Simulation summary

[DFT (r2SCAN)] intermetallic Au2InSn (space group Pm), Pm ordering, 100% unlike pairs: atomic volume = 23.1 Å³ per atom
[DFT-PBEsol] Ga5N2P2Sb (space group I-4m2) (remark: doubtful): average DOS within approximately ±0.2 eV of the Fermi level = 0.117 states/eV per atom
[MACE-MPA-0 (machine-learned potential)] β-cristobalite silicon dioxide (space group Fd-3m): atomic volume = 17.3 Å³ per atom; vs measured: volume = 15.04 Å³/atom (diffraction)
[r²SCAN+D3(BJ)] F3H3Mo (space group R3m), at 8 GPa: atomic volume = 7.7 Å³ per atom
[MACE-MPA-0+D3(BJ) (machine-learned potential)] Sr3Bi2Te6 (space group R-3m): shear modulus (VRH average) = 20.11 GPa, aggregate Young's modulus Y (VRH) = 51.11 GPa, elastic constant C11 = 64.32 GPa, elastic constant C12 = 18.77 GPa, elastic constant C13 = 28.77 GPa, elastic constant C33 = 53.27 GPa
[DFT (r2SCAN)] intermetallic IrPtAg2Al4 (space group P4mm), +3% strain along [100], no Poisson relaxation: average DOS within approximately ±0.2 eV of the Fermi level = 0.292 states/eV per atom, E_strained − E_unstrained = 8.105 meV per atom, σ (uniaxial, tension positive) = 5.092 GPa
[hybrid DFT (HSE06)] AuNi3Sn3 (space group Cm) (remark: doubtful: it includes the strain energy of another functional's geometry): ΔHf = -0.17 eV atom⁻¹
[DFT-PBEsol] intermetallic Nd2Co2Al (space group Immm), at 10 GPa: a-axis lattice constant = 4.112 Å, b = 5.293 Å, c-axis lattice parameter = 7.476 Å, theoretical density = 8.845 g cm⁻³, ⟨dNN⟩ = 2.525 Å, distance from cobalt to the closest atom in its first coordination shell = 2.447 Å
[HISS+SOC] CdHg3Te4 (space group I-42m), +2% biaxial strain in the (100) plane: atomic volume = 34.8 Å³ per atom
[rVV10] C10H10O4S2 (space group P-1), at 6 GPa: calculated band gap = 2.36 eV
[DFT-PBEsol] AlBN2 (space group P3m1), biaxially strained by -0.75% in the (0001) plane: strain perpendicular to the (0001) plane = 0.267 %
[DFT (r2SCAN)] Au3InBi (space group P3m1), +2% biaxial strain in the (0001) plane: calculated band gap = 0.00 eV
[hybrid DFT (HSE06)] ZGP (space group Pmm2): atomic volume = 20.0 Å³ per atom; vs measured: ZnGeP2 (I-42d): volume = 20.05 Å³/atom (diffraction)
[mBEEF] TaSiAs (space group P3112) (remark: doubtful: the average over energy may be far from the value at the Fermi level itself, and can even change the other way): average DOS within approximately ±0.2 eV of the Fermi level = 0.428 states/eV per atom
[rev-vdW-DF2] carbon tetraiodide (space group I-42m), uniaxial strain ε = -1.6% along [110]: E_strained − E_unstrained = 0.451 meV per atom, σ (uniaxial, tension positive) = -0.226 GPa
[SevenNet-l3i5 (machine-learned potential)] MnCoP (space group P-62m), on the lattice of MnRhP: B0 = 109 GPa
[DFT-PBEsol] intermetallic Ir5CuAl4 (space group P4/mmm), biaxially strained by -0.5% in the (001) plane: atomic volume = 13.2 Å³ per atom
[HSE06+D3] C6N12O16 (space group P21/c), at 2 GPa: a-axis lattice constant = 9.298 Å, b = 9.196 Å, c-axis lattice parameter = 8.754 Å, theoretical density = 2.243 g cm⁻³, ⟨dNN⟩ = 1.247 Å, distance from nitrogen to the closest atom in its first coordination shell = 1.200 Å; vs measured: C6N12O16 (P21/c): a = 9.667, b = 9.63, c = 9.056 Å (single crystal, 298 K, single-crystal X-ray diffraction, on the paper's own axes)
[DFT (r2SCAN)] FeRuZn6 (space group Cmcm), +2.25% shear strain between [010] and [001]: magnetic moment = 0.00 μ_B/atom
[DFT-PBEsol] ordered In2Si0.5Ge0.5S5 (space group P1): mh* (harmonic average over directions) = 0.690 m_e
[PET-OMat-S (machine-learned potential)] cobalt antimonate (space group P-31m): atomic volume = 12.1 Å³ per atom; vs measured: CoSb2O6 (P42/mnm): volume = 11.14 Å³/atom (diffraction)
[DFT-PBEsol] Mg4PbS3Se2 (space group Imm2): atomic volume = 26.1 Å³ per atom
[SevenNet-0 (machine-learned potential)] intermetallic Co5Ni2 (space group C2/m): atomic volume = 10.9 Å³ per atom
[DFT-PBEsol] Ca4As2HBr (space group R-3m): ΔHf = -1.22 eV atom⁻¹
[HISS] Pd4ScSr2YZn4 (space group C2/m): average DOS within approximately ±0.4 eV of the Fermi level = 0.486 states/eV per atom
[PET-OMat-S (machine-learned potential)] ZrSnPt2S8 (space group C2/m) (remark: without LO-TO splitting): maximum zone-center phonon frequency (no LO-TO splitting) = 324 cm-1
[BEEF-vdW] BaPtN (barium platinum nitride) (space group P42/mmc), [100], [001] shear strain component = +2.25%: calculated band gap = 0.00 eV
[DFT (LDA)] rubidium hexaiodotellurate (space group Fm-3m): atomic volume = 39.9 Å³ per atom
[PET-MAD-S 1.6 (machine-learned potential)] MgHfN2 (magnesium hafnium nitride) (space group P3m1), biaxially strained by -1.5% in the (11-20) plane: atomic volume = 12.1 Å³ per atom
[PBEsol+DMFT] NbSnS2Se2 (space group P-3m1), +0.5% biaxial strain in the (0001) plane: maximum dynamically screened moment of a d shell in the paramagnetic state = 0.204 μB, max. d-shell μ_inst = 1.713 μB, quasiparticle mass renormalization = 1.154
[DFT (r2SCAN)] TiNbV2N4 (titanium niobium vanadium nitride) (space group P4/mmm), biaxially strained by -1% in the (110) plane: a-axis lattice constant = 2.988 Å, c-axis lattice parameter = 8.364 Å, theoretical density = 6.643 g cm⁻³, ⟨dNN⟩ = 2.061 Å, distance from titanium to the closest atom in its first coordination shell = 2.049 Å, distance from titanium to the furthest atom in its first coordination sphere = 2.129 Å
[BLYP] NaInGa4Se8 (sodium indium gallium selenide) (space group P-42m): atomic volume = 30.4 Å³ per atom